Simulation summary

With GGA-PBEsol, we obtain for SiW (P2₁3, No. 198) a density of states within about 0.2 eV of the Fermi energy of 0.579 states/eV per atom. Calculations on CoO₆PdSr (P3̄1m, No. 162) (-2% axial strain in the [0001] direction) with GGA-PBEsol yield a calculated band gap of 0.0 eV. With GGA-PBEsol, we obtain for Al4C2SSe (I-4) a hole conductivity effective mass (directional harmonic mean) of 0.431 m₀, a G_VRH of 63.12 GPa, a Young's modulus E in the Hill approximation of 159.3 GPa, an elastic modulus C11 of 168.9 GPa and an elastic modulus C12 of 79.17 GPa. Calculations on Pt₅SbSc (P4/mmm, No. 123) (+3.6% axial strain in the [100] direction) with GGA-PBEsol yield an atomic volume of 17 A^3/atom. With HSE, we obtain for Be₂MgTe₆Zn₃ (P3m1, No. 156) (remark: doubtful) an electron effective mass of 0.39 m₀. With GGA-PBEsol, we obtain for CaTiCl6 (R-3) a bulk elastic modulus of 19 GPa. With AM05, we obtain for Au5In (P4/mmm) (remark: doubtful: it includes the strain energy of another functional's geometry) an E_form of 0.0 eV atom⁻¹. With r²SCAN, we obtain for HfMoN₃Zr (I4mm, No. 107) an E_form of -1.5 eV atom⁻¹. Calculations on Pd3Fe7 (C2/m) (no spin) with GGA-PBEsol yield a density of states within about 0.4 eV of the Fermi energy of 1.853 states/eV per atom and a total energy with respect to the ferromagnetically initialised solution of 261.7 meV per Fe atom. Calculations on GeSi5 (C222) (-1.5% biaxial strain in the (001) plane) with rSCAN yield a hole conductivity effective mass (directional harmonic mean) of 0.199 m₀, a strain energy of 5.303 meV per atom and a mean in-plane stress σ_∥ (positive = tensile) of -2.812 GPa. With r²SCAN, we obtain for Ir₂NbRu (Cmcm, No. 63) (remark: doubtful: it includes the strain energy of another functional's geometry) an E_form of -0.5 eV atom⁻¹. With rev-vdW-DF2, we obtain for MnTe₂ (R3̄m, No. 166) (-2.4% equibiaxial strain in (0001), other strain components zero) a net magnetization of 0.9 Bohr magnetons per atom. Calculations on C₃CrTiW (P3m1, No. 156) with GGA-PBEsol yield a density of states within about 0.4 eV of the Fermi energy of 0.552 states/eV per atom, a DOS spin polarization near E_F of 10.04 % and a highest spin magnetic moment among all atomic sites of 0.282 μB. Calculations on AlMgRu (Amm2, No. 38) with HISS yield a calculated band gap of 0.0 eV. Calculations on V (Pm3̄n, No. 223) with SevenNet-l3i5 (machine-learned potential) yield an elastic modulus C11 of -1533 GPa, an elastic modulus C12 of 1075 GPa and an elastic modulus C44 of 51.64 GPa. Calculations on Ba2ZnWO6 (Fm-3m) with GGA-PBEsol yield a Poisson's ratio (Voigt–Reuss–Hill average) of 0.309, a v_L (polycrystal) of 5.398 km/s, an aggregate shear-wave velocity V_S of 2.837 km/s and a Debye temperature from elastic wave velocities of 399.3 K. With PET-MAD-S 1.6 (machine-learned potential), we obtain for InTlF6 (R-3) an atomic volume of 15 A^3/atom. Calculations on MnNiZn₂ (I4/mmm, No. 139) (at 3 GPa) with r²SCAN yield a lattice parameter a of 3.743 Å, a cell parameter along the c axis of 7.104 Å, a theoretical density of 8.154 g/cm^3, a mean NN distance of 2.580 Å and an average of the 12 shortest interatomic distances from the Ni site of 2.602 Å. When unstrained O2Te (P212121) is measured, the volume is 15.23 Å³/atom (diffraction). Calculations on γ-O₂Te (P2₁2₁2₁, No. 19) (+2% axial strain in the [001] direction) with SG4 yield an atomic volume of 15 A^3/atom. Calculations on beta-CuGaO₂ (-2.4% axial strain in the [001] direction) with r²SCAN yield a longest O bond length in the first coordination shell of 2.202 Å and an average Poisson strain of 1.051 %. With PET-OMat-S (machine-learned potential), we obtain for Hg₄S₂Se₄SnZn (Cm, No. 8) an atomic volume of 29 A^3/atom. Calculations on AgLi₂Sc (Fm3̄m, No. 225) (using the ScAgZn₂ cell parameters) with LDA yield a density of states within about 0.2 eV of the Fermi energy of 1.312 states/eV per atom and a ⟨v_F⟩ of 2.539 10⁵ m/s. With PET-OMat-S (machine-learned potential), we obtain for CoAl6 (R-3m) an E_form of -0.1 eV atom⁻¹. Calculations on Cu₃NaTe₂ (R3̄m, No. 166) with GGA-PBEsol (remark: doubtful: this method may have relaxed the cell to another structure than the given one) yield an E_form of -0.2 eV atom⁻¹.